Task: estimate the PBEsol result for ordered Ta1.5Nb0.5O5 (Cm, No. 8) ((100) in-plane biaxial strain of +1.5%).
Answer: energy relative to the unstrained cell 7.907 meV/atom and mean in-plane stress, positive in tension 6.253 GPa

Q: What does PBEsol give for Zr4SiC (Imma, No. 74)?
A: The density is 5.760 g/cm³, the mean distance to the nearest neighbour is 2.340 Å, the lattice constant a is 6.751 Å, the lattice constant b is 7.008 Å, the lattice constant c is 9.873 Å and the mean distance from the Zr site to its first shell of neighbours is 2.305 Å.

Q: What does r2SCAN+rVV10 give for Sb3AsSe3 (R3m) (-1.2% uniaxial strain along [1-100])?
A: The volume is 31.1 Å³ per atom.

Q: What does AM05 give for Mg2CdZnO4 (Pm)?
A: The volume is 13.1 Å³ per atom.

Q: What does r2SCAN give for In5GaN6 (P-4m2, No. 115) (remark: doubtful: the gap is so narrow that the bands may be crossed or inverted)?
A: The calculated band gap is 0.07 eV.

Q: What does PBE give for TiSi2O6 (C222)?
A: The lowest optical phonon at the zone centre (negative if imaginary) is -48.46 cm⁻¹ and the mean electronic relative permittivity is 2.759.

Task: estimate the r2SCAN result for RuNiAl2 (Cmmm, No. 65) (under uniaxial strain of +3% in the [100] direction).
Answer: density of states within about 0.2 eV of the Fermi level 0.227 states/eV per atom

When Pd2Ga (Pnma) is measured, the formation enthalpy is -193 kJ/mol (give or take 0.021, by high-temperature direct synthesis calorimetry).
Q: What does rSCAN give for Pd2Ga (P-62m)?
A: The formation energy is -0.61 eV per atom.

Q: What does WC give for Li7TiO6 (R3, No. 146) (remark: doubtful: it includes the strain energy of another functional's geometry)?
A: The formation energy is -2.08 eV per atom.

Q: What does PET-OMat-S (machine-learned potential) give for Ta3CN2 (Imm2, No. 44)?
A: The formation energy is -0.90 eV per atom.

Q: What does rSCAN give for Mg2TlAl (F-43m, No. 216) (fixed Mg2TlIn cell) (remark: doubtful)?
A: The mean Fermi velocity is 9.402 10⁵ m/s.

Q: What does PBEsol give for La2MgSnO6 (P4/mmm)?
A: The volume is 12.6 Å³ per atom.